Calculated properties

Within r²SCAN, Th2C2Sb (C2/m) is found to have a shear modulus of 50 GPa and a Young's modulus of 129 GPa.

CsS₃Br₂ (P1̄, #2) was studied in diffusion Monte Carlo on cohesion (with LDA's fixed nodes), where its cohesive energy by diffusion Monte Carlo equals 2.69 eV per atom.

Within r²SCAN, the (0001) surface of Ti3Nb2Ge3 (P63/mcm) is found to have a work function of 3.49 eV.

Sr₂RhNbO₆ (R3̄, #148) was studied in r²SCAN, where its volume equals 12.5 Å³ per atom.

Within HSE, BaMg2Sb2 (P-3m1) is found to have a calculated band gap of 1.36 eV.

the (110) Cr3Si-type Mo₃Si surface was studied in r²SCAN, where its surface energy equals 2.77 J/m².

Within r²SCAN, CaPtIn₂ (Cmcm, #63) is found to have a calculated band gap of 0.00 eV. Experiment gives it a band gap of 0 eV (metallic, no gap).

BaAl4Se7 (Pc) was studied in evGW0 from r²SCAN, where its least direct gap by evGW0 equals 4.38 eV.